DFT results

With AM05, we obtain for Se₂SnTe₂Zn₃ (#123) (remark: doubtful: it includes the strain energy of another functional's geometry) a formation energy from the elements of -0.17 eV/atom.
With r2SCAN0+SOC, we obtain for AgTaF6 (P42/mcm) a calculated band-gap energy of 6.54 eV.
With revTPSS, we obtain for Au₂MnPt₉ (#123) a calculated band-gap energy of 0.00 eV.
With r2SCAN, we obtain for Cu₄Sn₂Sr (#140) ((001)-plane biaxial strain: +1.2%) an average DOS within approximately ±0.4 eV of the Fermi level of 0.288 states/eV per atom and a direction-averaged in-plane stress σip (positive for tension) of 1.800 GPa.
Calculations on 2H-tungsten(IV) sulfide (#194) with vdW-DF2 yield a cell volume per atom of 20.2 Å³/atom. Experimentally, it has a volume of 17.68 Å³/atom (diffraction).
With HSEsol, we obtain for As₅S₃SbSe₆ (#8) a calculated band-gap energy of 0.91 eV.
Calculations on Ru₃V (#139) with N12 yield a formation energy from the elements of -0.04 eV/atom.
With LDA, we obtain for C₁₂H₁₀N₂Te₂ (#1) a calculated band-gap energy of 1.43 eV.
With r2SCAN, we obtain for ordered Sn₀.₅Si₀.₅O₂ (#150) a directionally averaged hole effective mass (harmonic mean) of 1.315 m₀ and a relative energy E_rel (reference: P63 ordering) of 4.120 meV/atom.
With PBEsol, we obtain for Ba3ZrTi2O9 (Amm2) (+1% biaxial strain in the (001) plane) a ΔE vs. the undeformed cell of 2.558 meV/atom and a direction-averaged in-plane stress σip (positive for tension) of 3.349 GPa.
Calculations on MnSiZn (#129) with PBEsol+SOC (remark: not the ground state) yield an average DOS within approximately ±0.2 eV of the Fermi level of 0.499 states/eV per atom, a highest spin moment of any atom of 1.871 μ_B and a maximum magnitude of the site-projected orbital moment of 0.018 μ_B.
Calculations on LuScCu2O2Se2 (P4mm) with PBEsol (remark: doubtful) yield an average electronic part of the relative permittivity of 9.656 and a long-wavelength refractive index n∞ averaged over polarisation directions of 3.107.